{"formula": "TiCrRu5Ir", "sg": "Amm2", "case": "at 12 GPa", "xc": "PBEsol", "remark": "without LO-TO splitting", "maximum zone-center phonon frequency (no LO-TO splitting) [cm^-1]": 271}
{"formula": "Cs2NaAlBr6", "sg": "Fm-3m", "xc": "PBEsol", "average volume per atom [Å^3/atom]": 31}
{"formula": "tetragonal LuY₄", "sg": "No. 87", "xc": "PET-OMAD-S (machine-learned potential)", "elastic constant C44 [GPa]": 28.10, "ν_VRH": 0.271, "polycrystalline longitudinal elastic wave velocity v_l [km s⁻¹]": 3.366, "polycrystalline transverse sound velocity [km s⁻¹]": 1.886, "Debye characteristic temperature from elastic data [K]": 201.1}
{"formula": "rhombohedral carbon dioxide (CO₂)", "sg": "No. 167", "case": "under 1 GPa", "xc": "optB88-vdW", "average volume per atom [Å^3/atom]": 13, "measured": "CO2 (Pa-3) at ambient pressure: volume 14.82 Å³/atom (150 K, diffraction)"}
{"formula": "tetragonal ordered NaBr₀.₂I₀.₈", "sg": "No. 139", "xc": "PET-MAD-S 1.6 (machine-learned potential)", "Voigt–Reuss–Hill shear modulus [GPa]": 12.01, "VRH-averaged elastic modulus E [GPa]": 29.66, "elastic constant C11 [GPa]": 33.94, "elastic constant C12 [GPa]": 13.19, "elastic constant C13 [GPa]": 8.43, "elastic constant C33 [GPa]": 39.58}
{"formula": "orthorhombic YCuSnSe₃", "sg": "No. 40", "xc": "PBEsol", "ρ [g/cm³]": 6.162, "mean nearest-neighbour (NN) spacing [Å]": 2.577, "cell parameter a [Å]": 10.40, "b [Å]": 13.24, "c lattice constant [Å]": 3.977, "mean nearest-neighbor distance d_NN(Se) [Å]": 2.440}
{"formula": "hexagonal GaBNAs", "sg": "No. 187", "case": "biaxially strained by -0.5% in the (0001) plane", "xc": "rev-vdW-DF2", "E_strain [meV per atom]": 1.473, "average in-plane stress (tensile positive) [GPa]": -2.568}
{"formula": "trigonal Al₃N₂P", "sg": "No. 157", "xc": "HSE06", "calculated direct band gap [eV]": 2.535}
{"formula": "hexagonal SrZnAg", "sg": "No. 187", "case": "at the lattice parameters of SrAuAg", "xc": "PBEsol", "DOS within ~0.2 eV of E_F [states/eV per atom]": 0.611, "direction-averaged Drude plasma frequency [eV]": 5.297, "intraband plasma frequency ω_p (E ∥ ab) [eV]": 5.778, "unscreened plasma frequency along c [eV]": 4.172, "bulk resistivity × MFP, directional mean [10⁻¹⁶ Ω m²]": 14.20, "ρ_0λ within the basal plane [10⁻¹⁶ Ω m²]": 12.15}
{"formula": "rhombohedral Be₃MgSeTe₃", "sg": "No. 160", "case": "uniaxial strain ε = -1.6% along [0001]", "xc": "HSE06", "lowest optical phonon frequency at Γ (imaginary shown as negative) [cm^-1]": 37.81}
{"formula": "ullmannite-type IrBiSe", "xc": "PET-MAD-S 1.6 (machine-learned potential)", "average volume per atom [Å^3/atom]": 21}
{"formula": "rhombohedral Na₂MnSnCl₆", "sg": "No. 146", "case": "at the lattice parameters of Na₂MnSnBr₆", "xc": "rSCAN", "magnetization M [μB per atom]": 0.5}
{"formula": "orthorhombic InBiS₃", "sg": "No. 36", "xc": "r²SCAN+D3(BJ)", "CBM effective mass [m₀]": 0.39}
{"formula": "rhombohedral Cu₅Ge", "sg": "No. 155", "case": "biaxially strained by +0.8% in the (0001) plane", "xc": "LDA", "average volume per atom [Å^3/atom]": 12}
{"formula": "cubic germanium tetrafluoride (GeF₄)", "sg": "No. 217", "case": "under 1 GPa", "xc": "LDA", "lowest optical phonon frequency at Γ (imaginary shown as negative) [cm^-1]": 152.8}
{"formula": "tetragonal Hf₄TaW₃Si₄", "sg": "No. 121", "xc": "r²SCAN", "ρ [g/cm³]": 12.68, "mean nearest-neighbour (NN) spacing [Å]": 2.682, "cell parameter a [Å]": 5.322, "c lattice constant [Å]": 14.41, "average distance from Ta to its 8 nearest neighbors [Å]": 2.668, "average distance from W to its 8 nearest neighbors [Å]": 2.660}